Simulation summary

| Compound | Symmetry | System | experiment | Functional | Remark | Result |
|---|---|---|---|---|---|---|
| TiSnGe2O8 | Imm2 | on the lattice of HfSnGe2O8 | - | HSEsol | - | calculated smallest direct gap 2.999 eV |
| SnCd2Te3 | Pmn21 | - | - | r²SCAN | - | hole mass (harmonic mean over directions) 0.478 m_e |
| La2MoWN6 | Pm | - | - | GGA-PBEsol | - | calculated band gap 0.19 eV |
| Au4Zn2Al | I4/mmm | - | - | optB86b-vdW | - | volume 17.2 Å³/atom |
| BaAu2Si2 | I4/mmm | - | - | PET-MAD-S 1.6 (machine-learned potential) | - | bulk modulus 79 GPa |
| delta-AuSn | P63/mmc | - | - | OFR2 | - | density of states within about 0.2 eV of the Fermi level 0.327 states/eV per atom; mean Fermi velocity 11.53 10⁵ m/s |
| SrAuIn2Ge | I4mm | - | - | r2SCAN+SOC | - | volume 24.5 Å³/atom |
| Pb2Be2SSe3 | P3m1 | - | - | B3LYP | - | calculated band gap 1.05 eV |
| Ir2RhCu | I-4m2 | on the lattice of Ir2RhPt | - | WC | - | density of states within about 0.2 eV of the Fermi level 1.120 states/eV per atom; mean Fermi velocity 3.406 10⁵ m/s |
| BiIn2SbTe6 | Cm | +6.75% shear strain between [100] and [010] | - | r2SCAN+D3(BJ) | doubtful: the k-mesh, or the interpolation on it, may be too coarse | density of states within about 0.2 eV of the Fermi level 0.071 states/eV per atom |
| ZrVW4 | F-43m | - | - | GGA-PBEsol | - | Drude plasma energy (mean over directions) 4.470 eV; resistivity times mean free path, ρλ (mean over directions) 12.60 10⁻¹⁶ Ω m²; Poisson's ratio (Hill average) 0.331; longitudinal speed of sound in a polycrystal 5.013 km/s; transverse speed of sound in a polycrystal 2.518 km/s; elastic Debye temperature 325.8 K |
| Mg2CdZnS4 | R3m | - | - | LDA | - | energy of formation -1.09 eV/atom |
| MoCdInF6 | P312 | - | - | LDA | doubtful: it relaxed to a cell whose proportions differ from the given one's by over 8% | net moment 0.33 μB/atom |
| Na3BiS4 | I-43m | - | - | M05-2X | - | calculated smallest direct gap 4.472 eV |
| ordered InP0.6Sb0.4 | R3m | - | - | PET-OMAD-S (machine-learned potential) | - | elastic constant C44 21.58 GPa; Poisson's ratio (Hill average) 0.308; Vickers hardness (empirical estimate) 3.507 GPa; longitudinal speed of sound in a polycrystal 3.999 km/s; transverse speed of sound in a polycrystal 2.105 km/s; elastic Debye temperature 228.5 K |
| α-PbO2-type SnO2 | Pbcn | +0.8% biaxial strain in the (001) plane | SnO2 (Pbcn): band gap 3.74 eV (film, optical transmission) | LAK | - | calculated band gap 2.41 eV |
| wurtzite BAs | P63mc | - | BAs (F-43m): volume 13.63 Å³/atom (diffraction) | GGA-PBEsol | - | volume 13.6 Å³/atom |
| Ca2LaNbO6 | I4/m | - | - | r2SCAN+D3(BJ)-ATM | - | mean electron mass 0.97 m_e |
| CuIn2AsS2 | I-4m2 | - | - | r²SCAN | - | volume 23.5 Å³/atom |
| PbTe | P63/mmc | - | - | SevenNet-l3i5 (machine-learned potential) | - | lowest optical phonon at the zone centre (negative if imaginary) 20.62 cm⁻¹ |
| MgLa2GeO6 | R-3 | at 15 GPa | - | PET-OMAD-S (machine-learned potential) | - | lowest optical phonon at the zone centre (negative if imaginary) 108.5 cm⁻¹ |
| K2Ag2ThS4 | C2/m | - | - | r2SCAN+D4+SOC | - | calculated band gap 1.88 eV |
| ordered Hg0.5Zn0.5Se | Cm | at 2 GPa | - | GW (G₀W₀@HSE06) | - | calculated smallest direct gap 1.164 eV |
| SrPbFeBiO6 | F-43m | on the lattice of SrPbFeNbO6 | - | GGA-PBEsol | - | net moment 0.29 μB/atom |
| SrIn2P2 | P63/mmc | - | - | r²SCAN | - | energy of formation -0.79 eV/atom |
| Cs2Bi2O5 | P1 | - | - | EV93 | - | mean electronic relative permittivity 4.065; long-wavelength refractive index (mean over directions) 2.016 |
| CdSnAs2 | P-4m2 | - | CdSnAs2 (I-42d): thermal conductivity 4 W/(m K) (298 K), thermal conductivity 7.5 W/(m K) (polycrystal, 300 K); CdSnAs2 (chalcopyrite, I-42d): thermal conductivity 4 W/(m K) (300 K) | r²SCAN | - | lowest optical phonon at the zone centre (negative if imaginary) 44.65 cm⁻¹; mean lattice thermal conductivity at 300 K 10.65 W/(m K); lattice thermal conductivity across the c axis at 300 K 11.25 W/(m K); lattice thermal conductivity along the c axis at 300 K 9.455 W/(m K); mean lattice thermal conductivity at 300 K with a single isotope of each element 10.96 W/(m K) |
| K2Au2Se3S | Amm2 | - | - | HSE | - | volume 27.9 Å³/atom |
| In5P4Sb | Imm2 | -2.4% biaxial strain in the (100) plane | - | r²SCAN | - | energy relative to the unstrained cell 12.33 meV/atom; mean in-plane stress, positive in tension -3.040 GPa |
| InAlB2N4 | Pm | -1.5% uniaxial strain along [001] | - | vdW-DF-cx | - | calculated band gap 2.49 eV |
| Mg2Sn2Se3Te | Cm | -1% biaxial strain in the (100) plane | - | LDA | - | energy relative to the unstrained cell 1.272 meV/atom; mean in-plane stress, positive in tension -0.861 GPa |
| Mg2Zn4TeSSe4 | C2/m | - | - | LDA | - | energy of formation -0.63 eV/atom |